First-principles data

1. zinc-blende ZnTe, +2.4% biaxial strain in the (001) plane, other dimensions held: Stillinger-Weber (force field) (remark: without LO-TO splitting) top zone-centre optical mode 269 cm⁻¹; vs expt.: unstrained ZnTe (zinc blende, F-43m): highest zone-centre phonon 177 cm⁻¹ (single crystal, 300 K, off-resonance Raman)
2. AgLuSe2 [P2_12_12_1], -1.2% uniaxial strain along [100]: PBEsol computed VBM–CBM gap 1.0 eV
3. AlGaInAs3 [Imm2]: PBEsol E_form -0.3 eV atom⁻¹
4. ordered Ge0.5Si0.5C [P-6m2], at 6 GPa: PBE+D2 computed minimum direct band gap 1.393 eV
5. ordered Ge0.25Si0.75 [P3m1], -3% biaxial strain in the (0001) plane: GFN1-xTB (tight binding) wavenumber of the lowest-lying optical phonon at the Brillouin zone centre (negative if imaginary) 73.14 cm⁻¹
6. Co2Fe2BC [Pm], +3% uniaxial strain along [100]: PBEsol longest C–neighbour distance in the first coordination sphere 1.919 angstrom, average transverse strain -1.252 %
7. ordered PbHf0.5Ti0.5O3 [Pmm2]: PBE cell volume per atom 14 Å³/atom
8. LuOCl [P4/nmm]: LDA (remark: without LO-TO splitting) top zone-centre optical mode 567 cm⁻¹
9. SiGe [P63/mmc]: PBEsol electronic density of states near the Fermi level (within about 0.2 eV) 0.346 states/eV per atom, mean Fermi speed 11.74 10⁵ m/s, structural energy difference relative to the Cm form 255.1 meV per atom
10. FeNiGe2 [Pmc21], -2.25% biaxial strain in the (001) plane: rSCAN total magnetic moment per atom 0.4 μB/atom
11. wurtzite CdTe, +0.8% biaxial strain in the (0001) plane: PBEsol (0001) out-of-plane strain -0.618 %
12. SnSi5C6 [P3m1], -0.75% biaxial strain in the (10-10) plane: GFN1-xTB (tight binding) E(ε) − E(0) 1.793 meV per atom, mean in-plane stress σ∥ (positive = tensile) -3.339 GPa
13. Cu2Te [Fm-3m]: PBE lattice parameter a 6.176 angstrom, theoretical density 7.183 g cm⁻³, average nearest-neighbor distance 2.674 angstrom, minimum distance from Cu to any other atom 2.674 angstrom; vs expt.: a = 6.11 Å (anti-CaF2 type); Cu2Te (phase not stated): density 7.27 g/cm³
14. GeSSe, two-dimensional crystal: PBE (remark: without LO-TO splitting) top zone-centre optical mode 361 cm⁻¹
15. GaIn2AsSb2 [P3m1]: PBE second-order elastic constant C44 20.98 GPa, νH 0.271, Vickers hardness (empirical model) 3.441 GPa, polycrystalline P-wave velocity 3.689 km/s, polycrystalline transverse sound velocity 2.066 km/s, elastic Debye temperature θD 215.6 K
16. Co2Ta [Fd-3m], +1% biaxial strain in the (111) plane: PBEsol lattice parameter a 6.665 angstrom, theoretical density 13.41 g cm⁻³, average nearest-neighbor distance 2.474 angstrom, minimum distance from Ta to its nearest neighbors 2.736 angstrom, longest Ta–neighbour distance in the first coordination sphere 2.891 angstrom; vs expt.: unstrained Co2Ta (C15, Fd-3m): a = 6.752 Å; unstrained Co2Ta (α, MgZn2 type, P63/mmc): density 12.73 g/cm³ (X-ray density, X-ray diffraction)
17. ordered Cd0.5Hg0.5Se [P-4m2]: HSE06 computed minimum direct band gap 0.684 eV
18. NiFeB [Amm2]: MACE-MPA-0 (machine-learned potential) VRH shear modulus G 110.9 GPa, modulus of elasticity (Hill average) 285.6 GPa, νH 0.288, polycrystalline P-wave velocity 6.941 km/s, polycrystalline transverse sound velocity 3.787 km/s, elastic Debye temperature θD 605.1 K
19. Sr2ScNbO6 [P4/mmm]: PW91 conduction-band effective mass 0.42 mₑ
20. Ni3Pd3FeMn [Amm2]: PBEsol electronic density of states near the Fermi level (within about 0.2 eV) 0.706 states/eV per atom, electron spin polarization in an energy window around EF -50.30 %, largest local spin magnetic moment μ_spin 3.773 Bohr magnetons
21. hcp Ir [P6_3/mmc]: PW91 electronic density of states near the Fermi level (within about 0.2 eV) 1.209 states/eV per atom, mean Fermi speed 5.487 10⁵ m/s
22. ordered Ga0.5Al1.5O3 [Cm], +1% uniaxial strain along [100]: PBE computed minimum direct band gap 3.838 eV; vs expt.: Ga0.5Al1.5O3 (alloy, R-3c): band gap 7.88 eV (film, XPS energy-loss onset)
23. ordered CsCl0.75Br0.25 [Pmmm]: LDA conduction-band effective mass 0.50 mₑ
24. SnC [P3m1]: PBE cell volume per atom 16 Å³/atom